Sn2Au2LaBa in P-3m1 / GGA-PBEsol / lattice constant a: 4.828 Å / lattice constant c: 8.204 Å / density: 9.098 g/cm³ / mean distance to the nearest neighbour: 3.008 Å
Nb2TaC2 in C2/m / GGA-PBEsol / lattice constant a: 5.425 Å / lattice constant b: 3.133 Å / lattice constant c: 7.652 Å / density: 10.27 g/cm³ / mean distance to the nearest neighbour: 2.176 Å / mean distance from Nb to its 3 nearest neighbours: 2.164 Å
Al3In2PAs4 in I-4m2 / r²SCAN / lattice constant a: 4.101 Å / lattice constant c: 29.04 Å / density: 4.360 g/cm³ / mean distance to the nearest neighbour: 2.481 Å / shortest distance from In to its first shell of neighbours: 2.611 Å / longest distance from In to its first shell of neighbours: 2.613 Å
L10 PdMn, biaxially strained by -0.5% in the (001) plane / r²SCAN / lattice constant a: 2.877 Å / lattice constant c: 3.582 Å / density: 9.036 g/cm³ / mean distance to the nearest neighbour: 2.711 Å / shortest distance from Pd to its first shell of neighbours: 2.711 Å / longest distance from Pd to its first shell of neighbours: 2.877 Å [measured: unstrained PdMn (P4/mmm): a = 2.877, c = 3.585 Å (diffraction)]